Computed values

When AlInPdRu (space group F-43m, cubic) is calculated with r2SCAN meta-GGA, the formation enthalpy is -0.5 eV/atom.
We ran DFT (PBEsol) on α-Ga4GeO8 and found that its lowest optical-branch frequency at the BZ center (negative for an imaginary mode) is 105.1 cm^-1, its mean electronic dielectric constant ε∞ is 3.981 and its polarization-averaged long-wavelength refractive index is 1.995.
When AlIn2N4Sc (space group R3m, rhombohedral) (+2% biaxial strain in the (0001) plane, other dimensions held) is calculated with PET-MAD-S 1.6+D3(BJ) (machine-learned potential), the ΔE vs. the undeformed cell is 14.37 meV per atom and the avg. in-plane stress (+ = tension) is 9.951 GPa.
When MgNb2O6 (space group C2/m, monoclinic) is calculated with N12 (remark: doubtful: the cells may differ in a second way, such as a distortion that only some of them made, so their differences needn't come from the stated change), the calculated minimum direct energy gap is 3.895 eV. Experiment gives MgNb2O6 (Pbcn) an optical gap of 4.2 eV (single crystal, 15 K, optical absorption edge).
We ran r2SCAN meta-GGA on Li2Nb2OSe3 (space group P3m1, trigonal) and found that its average electron effective mass is 0.63 m_e.
We ran HSE06 hybrid DFT on Si2Y (space group P6/mmm, hexagonal) (+1.6% uniaxial strain along [0001]) and found that its calculated electronic band gap is 0.0 eV. When unstrained Si2Y (phase not stated) is measured, the band gap is 0 eV (metallic, no gap).
When Tl2ZrCl4IBr (space group Cm) is calculated with PET-OMAD-S (machine-learned potential), the mean atomic volume is 30 Å^3/atom.
When HfN2Sc3Sn2 (space group P3m1, trigonal) is calculated with MACE-MPA-0 (machine-learned potential), the formation enthalpy is -1.2 eV/atom.